Computed values

Formula & Symmetry & System & Method & Remark & Result & measured \\
\hline
Si$_{13}$Sn & #146 & neutral Vac$_{Si}$ center (site 1 of 5), periodic cell with 42 atoms & PBEsol0 & doubtful & calculated widest gap near the Fermi level 0.899 eV; calculated gap between filled and empty levels 0.899 eV; net spin moment of the cell 2 μB & - \\
AlGa$_{2}$P$_{3}$ & #156 & neutral Vac$_{Ga}$ center (site 2 of 2), periodic cell with 24 atoms & HSE06+D3(BJ) & doubtful: the moment doesn't fit the electron count, so bands are partly filled on this k-mesh & calculated widest gap near the Fermi level 1.163 eV; calculated gap between filled and empty levels 0.000 eV; net spin moment of the cell 1.5 μB; largest spin moment on one atom 0.233 μB & - \\
Al$_{3}$Be$_{2}$GaO$_{8}$ & #6 & Si$_{Al}$ center (site 2 of 3), 1 out of 9 & RPBE & - & calculated widest gap near the Fermi level 3.012 eV; calculated gap between filled and empty levels 0.000 eV & - \\
half-Heusler niobium iron antimonide & - & neutral Sb$_{Fe}$ center, periodic cell with 24 atoms & PW91 & - & calculated widest gap near the Fermi level 0.428 eV; calculated gap between filled and empty levels 0.000 eV & undoped NbFeSb (F-43m): band gap 0.51 eV (at an unstated temperature, from high-temperature transport measurements) \\
GeSi5N8 & I-4 & neutral H interstitial, 56-atom cell & DFT-LDA & - & calculated widest gap near the Fermi level 3.059 eV; calculated gap between filled and empty levels 0.000 eV & - \\
H$_{6}$LiSrTi & #216 & neutral Vac$_{Li}$ center, periodic cell with 36 atoms & DFT (PBEsol) & - & calculated widest gap near the Fermi level 1.141 eV; calculated gap between filled and empty levels 0.000 eV & - \\
ZnGeN2 & R3m & under -0.8% of biaxial strain in the (0001) plane (on the ordered crystal's own axes) & HSE06 hybrid DFT & - & calculated widest gap near the Fermi level 0.590 eV; calculated gap between filled and empty levels 0.590 eV & unstrained ZnGeN2 (Pna21): band gap 3.2 eV \\
Sn2Ge3Si3 & P1 & neutral Ge-on-Sn antisite (next to 2 Ge, 1 Si and 1 Sn), 32-atom cell & HSE06@PBE & - & calculated widest gap near the Fermi level 0.737 eV; calculated gap between filled and empty levels 0.737 eV & - \\
La$_{2}$O$_{9}$Si$_{3}$ & #176 & Al$_{Si}$ center, 1 out of 6 & HSE06 hybrid DFT & - & calculated widest gap near the Fermi level 5.608 eV; calculated gap between filled and empty levels 0.317 eV; net spin moment of the cell 1 μB; largest spin moment on one atom 0.283 μB & - \\
GeO$_{8}$Ti$_{3}$ & #12 & neutral Vac$_{Ge}$ center, periodic cell with 48 atoms & r2SCAN meta-GGA & - & calculated widest gap near the Fermi level 2.316 eV; calculated gap between filled and empty levels 0.000 eV & - \\
CuKS$_{3}$Zr & #63 & - & DFT-LDA & - & calculated widest gap near the Fermi level 0.505 eV; calculated gap between filled and empty levels 0.505 eV & band gap 1.4 eV (powder, diffuse reflectance) \\
m-zirconium(IV) oxide & - & neutral Vac$_{O}$ center (4-fold site), periodic cell with 24 atoms & HSE06@PBE & - & calculated widest gap near the Fermi level 3.197 eV; calculated gap between filled and empty levels 1.949 eV & undoped ZrO2 (monoclinic, P21/c): band gap 5.83 eV (direct) \\
Al$_{4}$AsPSb$_{2}$ & #6 & - & DFT (PBEsol) & - & calculated widest gap near the Fermi level 0.622 eV; calculated gap between filled and empty levels 0.622 eV & - \\
MoTe$_{4}$W & #187 & - & vdW-DF-cx & - & calculated widest gap near the Fermi level 0.699 eV; calculated gap between filled and empty levels 0.699 eV & - \\
Li2CuSb & F-43m & - & HSE06 hybrid DFT & - & calculated widest gap near the Fermi level 1.024 eV; calculated gap between filled and empty levels 1.024 eV & - \\
GaInO$_{6}$Zn$_{3}$ & #160 & Cd$_{In}$ center, 1 out of 4 & revPBE+D3(BJ) & - & calculated widest gap near the Fermi level 1.259 eV; calculated gap between filled and empty levels 0.000 eV & GaInO6Zn3 (amorphous): optical gap 2.95 eV (298 K, nominal target composition, film Zn content differs, Tauc plot) \\
GeSi & #8 & P$_{Si}$ center (site 3 of 5), 1 out of 15 & GFN1-xTB (tight binding) & - & calculated widest gap near the Fermi level 0.376 eV; calculated gap between filled and empty levels 0.000 eV & Si0.5Ge0.5 (alloy, amorphous): optical gap 1.43 eV (film, hydrogenated a-Si,Ge:H, about 50 at.% Ge, magnetron sputtered, Tauc plot) \\
WSTe & - & sheet & HSE06@PBE & - & calculated widest gap near the Fermi level 1.759 eV; calculated gap between filled and empty levels 1.759 eV & - \\
Li$_{2}$NbO$_{6}$Ta & #148 & Zr$_{Ta}$ center, 1 out of 4 & vdW-DF-C09 & - & calculated widest gap near the Fermi level 2.624 eV; calculated gap between filled and empty levels 0.000 eV & - \\
O$_{8}$Si$_{3}$Sn & #5 & neutral Cu$_{i}$ center, periodic cell with 24 atoms & DFT (PBE) & - & calculated widest gap near the Fermi level 2.326 eV; calculated gap between filled and empty levels 0.000 eV & - \\
YLuTa2O8 & P2 & Hf substituting for Ta (site 2 of 2), 1 in 4 & HSEsol & - & calculated widest gap near the Fermi level 4.755 eV; calculated gap between filled and empty levels 0.510 eV; net spin moment of the cell 1 μB; largest spin moment on one atom 0.297 μB & - \\
Cu$_{4}$Ga$_{3}$InO$_{8}$ & #10 & neutral Vac$_{Cu}$ center (site 1 of 2), periodic cell with 32 atoms & r2SCAN+D3(BJ)-ATM & - & calculated widest gap near the Fermi level 1.189 eV; calculated gap between filled and empty levels 0.000 eV & - \\
MgCdSn2O6 & R3 & Al substituting for Sn (site 1 of 2), 25% Al & DFT (PBEsol) & - & calculated widest gap near the Fermi level 1.934 eV; calculated gap between filled and empty levels 0.000 eV & - \\
MnNiO$_{6}$Ti$_{2}$ & #146 & - & HSEsol & doubtful & calculated widest gap near the Fermi level 2.527 eV & - \\